First-principles data

MACE-MPA-0 (machine-learned potential) predicts that CoNi3S4 in P-43m (remark: without LO-TO splitting) has a top optical phonon of 333 cm⁻¹.

DFT-r2SCAN predicts that CuPd in P3m1 has a resistivity at 300 K of 3.9 μΩ cm. Experiment gives CuPd (Pm-3m) a resistivity of 5.48 μΩ cm (polycrystal, 295 K, resistometry).

HSEsol predicts that Ti in P6/mmm (+0.75% [0001] uniaxial strain) has a density of states within about 0.2 eV of the Fermi level of 0.467 states/eV per atom, a mean Fermi velocity of 2.297 10⁵ m/s, an energy relative to the unstrained cell of 1.053 meV/atom and a uniaxial stress, positive in tension of 2.219 GPa.

DFT-PBEsol predicts that Sr2SiO4 in I4/mmm has a hole mass (harmonic mean over directions) of 1.143 m_e, a shear modulus (Hill average) of 84.47 GPa, a Young's modulus (Hill average) of 210.7 GPa, an elastic constant C11 of 229.9 GPa and an elastic constant C12 of 93.52 GPa.

DFT-r2SCAN predicts that cesium bismuth oxide (Cs₂Bi₂O₅) in P1 (-1.5% [100] uniaxial strain) (remark: doubtful: this method may have relaxed the cell to another structure than the given one) has a static permittivity of 10.2.

DFT (LDA) predicts that Rb5NaO2Te in P4/mmm has an energy of formation of -1.17 eV per atom.

rVV10 predicts that Te₄As₃PI₄ in P3m1 (+2.4% [11̄00] uniaxial strain) has a lowest optical phonon at the zone centre (negative if imaginary) of 56.23 cm⁻¹.

SevenNet-0 (machine-learned potential) predicts that L12 Pd3Sn in Pm-3m has a volume of 16.6 Å³ per atom. Experiment gives it a volume of 15.71 Å³/atom (diffraction).

BEEF-vdW gives the Ti-Li-Cu compound Ti₄LiCu in Cmmm a volume of 16.0 Å³ per atom.

DFT-HSE06 gives Sc₂ZnGeO₆ in R3̄ a theoretical band gap of 5.56 eV.

DFT-PBEsol gives chalcopyrite MgSiAs₂ in I4̄2d (at a pressure of 2 GPa) a theoretical smallest direct gap of 0.945 eV. Experimentally, MgSiAs2 (I-42d) at ambient pressure has a band gap of 1.83 eV.

HLE17 predicts that Ra2AsI in R-3m (-2% uniaxial strain along [11-20]) has a theoretical band gap of 1.93 eV.

SOGGA11 predicts that the W-Mo-Al compound WMo₅Al₂ in P4̄m2 has a theoretical band gap of 0.00 eV.

DFT-PBEsol predicts that CdMg2S2Se in R3m has an elastic Debye temperature of 252.4 K.

DFT-r2SCAN predicts that the Ti-Co-Al compound Ti₂CoAl₃ in R3̄m has a density of 4.469 g/cm³, a mean distance to the nearest neighbour of 2.583 Å, a lattice constant a of 5.067 Å, a lattice constant c of 11.81 Å and a mean distance from the Co site to its 6 nearest neighbours of 2.453 Å.

PBEsol on HSE06 bands + SOC predicts that calcium indium phosphide (CaIn₂P₂) in R3̄m has an electron mobility at 300 K (mean over directions) of 378.3 cm²/(V s), an electron mobility at 300 K (in the basal plane) of 341.6 cm²/(V s), an electron mobility at 300 K (along c) of 451.7 cm²/(V s), a hole mobility at 300 K (mean over directions) of 356.1 cm²/(V s) and a hole mobility at 300 K (along c) of 793.2 cm²/(V s).